First-principles data

At the r²SCAN level, SnGeSiS6 (space group Cc) (-2% biaxial strain in the (001) plane) shows a V/N of 24.0 Å³/atom.
According to GGA-PBEsol, ZrHfCN (space group #123) has an elastic tensor component C13 of 109.1 GPa, an elastic tensor component C33 of 566.4 GPa, an elastic tensor component C44 of 175.0 GPa, a VRH Poisson's ratio of 0.203, a longitudinal sound velocity vl (polycrystalline) of 7.168 km s⁻¹ and a transverse acoustic velocity vT in polycrystalline form of 4.376 km s⁻¹.
At the GLLB-SC level, CaCO3 (space group #62) (at the lattice parameters of PbCO3) shows an electron effective mass of 1.39 m_e.
At the PET-MAD-S 1.6 (machine-learned potential) level, HfTaNb2N4 (space group #156) shows a V/N of 10.8 Å³/atom.
At the LDA+U level, Sb2TiFeO6 (space group #25) (remark: not the ground state) shows a total magnetic moment per atom of 0.40 μB/atom.
At the GGA-PBEsol level, Nb3Se4 (space group #176) shows a V/N of 21.2 Å³/atom. Experiment gives Nb3Se4 (P63/m) a volume of 21.48 Å³/atom (diffraction).
At the GGA-PBEsol level, ordered MgTi0.5Hf0.5O3 (space group #146) (remark: doubtful) shows a hole effective mass (harmonic mean over directions) of 2.571 m_e.
At the GGA-PBE level, La3AgSiS7 (space group P63) (-1.5% biaxial strain in the (0001) plane) shows a strain-induced change in total energy of 3.416 meV atom⁻¹ and an average of the two in-plane principal stresses (tension taken as positive) of -1.501 GPa.
According to DFT-LDA, MgBeO2 (space group P3m1) has an elastic tensor component C33 of 307.2 GPa, an elastic tensor component C44 of 45.02 GPa, a VRH Poisson's ratio of 0.343, a longitudinal sound velocity vl (polycrystalline) of 8.818 km s⁻¹, a transverse acoustic velocity vT in polycrystalline form of 4.314 km s⁻¹ and a θD from the mean sound velocity of 687.9 K.
According to HSE, an atomically thin sheet of MgO has an electron affinity (EA) of 1.46 eV.
According to GGA-PBEsol, Sr2PdMgO4 (space group #123) has a formation energy per atom of -1.78 eV atom⁻¹.
At the GGA-PBEsol level, Cu3In2GaO6 (space group C2/m) shows a computed smallest valence-to-conduction band gap at the same k-point of 0.998 eV.
At the DFT-LDA level, ordered HgS0.2Te0.8 (space group #160) shows a formation energy per atom of -0.14 eV atom⁻¹.
According to rev-vdW-DF2, ordered Ge0.25Si0.75O2 (space group #5) has an electron effective mass of 0.57 m_e.
At the revPBE level, Ba3SnS5 (space group #140) ((001) biaxial strain, ε = +3%) shows a hole effective mass (harmonic mean over directions) of 0.769 m_e.
At the GGA-PBE level, α-Zn3P2 (-0.8% [100] uniaxial strain) shows a V/N of 18.7 Å³/atom. Experiment gives unstrained Zn3P2 (P42/nmc) a volume of 18.59 Å³/atom (diffraction).
According to GGA-PBEsol, WTaCSi (space group #160) has a DOS near EF (about ±0.2 eV) of 0.682 states/eV per atom and a ⟨vF⟩ of 4.448 10⁵ m/s.
According to r²SCAN, SnGe (space group P63mc) has a bulk elastic modulus of 55 GPa.
According to SCAN, ordered Ta1.5Nb0.5C (space group #11) has a DOS near EF (about ±0.4 eV) of 0.283 states/eV per atom.
At the WC level, Ag6ZnSi (space group Pmm2) (+1.5% biaxial strain in the (001) plane) shows a computed Eg of 0.00 eV.
At the PET-OMat-S (machine-learned potential) level, Al2WHfN4 (space group #156) (remark: without LO-TO splitting) shows a maximum zone-center phonon frequency (no LO-TO splitting) of 750 cm-1.
At the r²SCAN level, Si2GeSn (space group P-4m2) (-3% uniaxial strain along [001]) shows a computed Eg of 0.28 eV.
According to GGA-PBEsol, NaBa4Sb3O (space group I4/mcm) has a lowest ω_opt(Γ) (< 0 if imaginary) of 49.05 cm-1.
At the PBE+D3(BJ) level, ordered WS1.5Se0.5 (space group #26) shows a V/N of 18.0 Å³/atom.